- monoclinic TlIn2I3 [P21/m]: r2SCAN+rVV10 net spin moment 0.00 μB per atom
- AgCuHgGeS4 [I-4]: DFT (r2SCAN) shear modulus 21 GPa, Young modulus 56 GPa
- triclinic Ca5AlTi3TaSi5O25 [P-1]: hybrid DFT (HSE06) formation energy from the elements -3.15 eV atom⁻¹
- orthorhombic Ta2O5 (tantalum pentoxide) [Pmmn]: r2SCAN for the defects, against the other code's G0W0 band edges p-type pinning energy E_pin(p) − E_VBM(G₀W₀) 1.54 eV, n-type dopability limit EC − EF (EC from one-shot GW) 0.08 eV
- hexagonal Sr3SbBO3 [P63/mmc]: G0W0@r2SCAN calculated Eg^QP (G₀W₀) 3.69 eV
- monoclinic CuGe2As3 [Cc], (001) slab: RPBE E_ads(H) from RPBE -0.42 eV, RPBE adsorption energy of CH3 0.17 eV, energy of adsorption of H minus that of CH3 using the Hammer–Hansen–Nørskov revised PBE (RPBE) functional -0.59 eV
- orthorhombic Cu2NiTeO6 [I212121]: r2SCAN+U shear modulus 66 GPa, Young modulus 174 GPa
- AgSi2P3 [Cc]: hybrid DFT (HSE06) calculated E_gap 0.87 eV
- pyrophanite (manganese titanate), (0001) slab: r2SCAN+U IP 4.63 eV
- LiHfAl6 [Fm-3m], (100) surface: DFT (r2SCAN) surface energy per unit area 1.26 J/m2
- monoclinic Ca8TiSn15O40 [Cm]: hybrid DFT (HSE06) calculated band gap including spin-orbit coupling 3.47 eV, theoretical density 5.14 g/cm³, decomposition energy (negative if stable) 84 meV atom⁻¹
- tetragonal CrGeSbO6 [P42nm]: r2SCAN+U+rVV10 compression modulus 239 GPa
- cubic Ca6ZrO8 [Fm-3m], (211) slab: the study of adsorption in HSE06+D4 (starting from r2SCAN's structures) energy of adsorption of H2O from the D4-corrected HSE06 hybrid functional -1.25 eV, energy of adsorption of NH3 from the D4-corrected HSE06 hybrid functional -1.30 eV, H2O adsorption energy minus NH3 adsorption energy using HSE06 with Grimme's D4 dispersion correction 0.05 eV
- monoclinic Ni4B3 [C2/c], B interstitial: DFT (r2SCAN) B binding energy (one added atom) -0.87 eV, excess volume of the cell with one added B atom over the pristine cell 6.8 Å3, total magnetic moment of the cell with one extra B atom relative to the pristine cell 0.00 Bohr magnetons
- MoPt2-type VPt2 [Immm]: DFT (r2SCAN) shear modulus 119 GPa, Young modulus 306 GPa
- cubic SrPt2 [Fd-3m]: DFT (r2SCAN) volume 19.9 Å³ per atom
- ErNiIn [P-62m]: DFT (r2SCAN) (remark: 4f levels left out) calculated E_gap 0.00 eV
- IrTe2 [P-3m1]: r2SCAN+rVV10 compression modulus 63 GPa [expt.: bulk modulus 126 GPa]
- Pb3SnTe4 [P4/mmm], neutral Te vacancy, Te-rich: r2SCAN+rVV10 E_f 2.30 eV
- tetragonal Al2SiTe [I-42d]: DFT (r2SCAN) volume 26.4 Å³ per atom
- trigonal SrAl2Si2O8 (strontium aluminosilicate) [P-3c1]: hybrid DFT (HSE06) calculated E_gap 6.57 eV
- orthorhombic Ca2GeO4 (calcium orthogermanate) [Pnma]: r2SCAN+U (on a learned potential's structures, which DFT didn't relax again where its forces were small, with any size correction from that potential's own relaxations) diffusion barrier of interstitial hydrogen along the most favourable path 0.417 eV
- TlCaBr3 [Pnma]: r2SCAN+rVV10 formation energy from the elements -1.78 eV atom⁻¹
- orthorhombic ordered Mg0.5Zn0.5O [Pmc21]: G0W0@r2SCAN calculated Eg^QP (G₀W₀) 4.75 eV [expt.: Mg0.5Zn0.5O (alloy, P63mc): band gap 4.5 eV (film)]
- monoclinic CuPdTe4 [P2/m], (10-2) slab: DFT (r2SCAN) (remark: perhaps lowered by a distortion) surface energy per unit area 0.26 J/m2
- monoclinic CaMo5O8 [P21/c], (001) slab: DFT (r2SCAN) surface energy per unit area 1.23 J/m2
- orthorhombic LiLa4AuO8 [Cmmm]: DFT (r2SCAN) formation energy from the elements -2.98 eV atom⁻¹
- β-K2SO4-type barium orthosilicate, site: Ba1: r2SCAN+U ΔSCF, scaled to measurement estimated lowest 4f→5d absorption energy of Ce³⁺ 3.87 eV
- tetragonal Ta2Te [P4/nmm]: r2SCAN+D4 crystal elongation from the Wulff construction 1, flatness of the equilibrium crystal habit 5.81, area fraction of the dominant facet family in the Wulff shape 73 %, Wulff-shape surface energy Σγ_hkl A_hkl/ΣA_hkl 0.47 J/m2, 5 nm particle formation energy -0.126 eV atom⁻¹, Wulff crystal sphericity 0.58
- La2Co3 [Cmce], (010) surface: DFT (r2SCAN) H2O adsorption energy ΔE_ads in the molecular state from r2SCAN -0.73 eV
- orthorhombic MgCd2Se2S [Cmc21]: HSEsol net spin moment 0.00 μB per atom
- tetragonal MgBeSn2P4 [I-4], N interstitial defect: the study of a defect (r2SCAN, against HSE06's band edges) formation energy of the defect with the Fermi level at mid-gap, under growth conditions that favour it 3.24 eV, midgap interstitial formation energy E_form relative to the elemental phase 1.49 eV